Simulation summary

- B2 NaF: DFT (PBE) calculated minimum direct energy gap 5.974 eV; vs measured: NaF (Fm-3m): band gap = 11.5 eV (approximate value)
- InGaSeS (P3m1, #156): HSE06 hybrid DFT calculated minimum direct energy gap 1.449 eV
- GaTe, sheet: HSE06@PBE calculated minimum direct energy gap 2.027 eV
- NaSbO₃ (R3̄, #148), in the unit cell of NaBiO₃: HSE06@PBE calculated minimum direct energy gap 3.584 eV; vs measured: unstrained NaSbO3 (ilmenite, R-3): band gap = 3.6 eV
- TiSiO₄ (Pmn2₁, #31): DFT (PBEsol) calculated minimum direct energy gap 1.630 eV
- cinnabar HgTe, -2.25% [11̄00] uniaxial strain: HSE06 hybrid DFT calculated minimum direct energy gap 0.998 eV; vs measured: unstrained HgTe (F-43m): band gap = 0 eV (a semimetal, at an unstated temperature)
- Na2SrPbS4 (I-42m), on the lattice of Na2SrGeS4: HSE06@PBE calculated minimum direct energy gap 2.774 eV
- MgZnO₂ (Cmmm, #65), +1.6% (001) biaxial strain: HSE06@PBE calculated minimum direct energy gap 3.692 eV; vs measured: MgZnO2 (alloy, P63mc): band gap = 4.5 eV (film)
- Al4PAs2Sb (R3m): r2SCAN meta-GGA calculated minimum direct energy gap 1.206 eV
- SiO₂ (I4₁/amd, #141): DFT-LDA calculated minimum direct energy gap 7.198 eV; vs measured: SiO2 (P42/mnm): optical gap = 8.75 eV (single crystal, 290 K, optical absorption threshold)
- HgMg₂S₃ (P6₃mc, #186): PBE0@PBE calculated minimum direct energy gap 2.730 eV
- Ba₄ZrO₆ (R3̄c, #167): HSEsol calculated minimum direct energy gap 4.541 eV